At the PBE0 level, TiSnPb2O6 [Amm2] shows a theoretical smallest direct gap of 3.630 eV. At the GW (G₀W₀@PBE) level, cubic perovskite PbSnO3 [Pm-3m] shows a theoretical smallest direct gap of 3.142 eV. Measurements on PbSnO3 (Fd-3m) find a band gap of 2.8 eV (powder, UV-vis diffuse reflectance). At the GW (G₀W₀@PBE) level, HZO (HfZrO4) [P-4m2] (-1.5% uniaxial strain parallel to [001]) shows a theoretical smallest direct gap of 5.796 eV. According to GW (G₀W₀@PBE), lithium hexafluorostannate (Li2SnF6) [P-31m] has a theoretical smallest direct gap of 9.179 eV.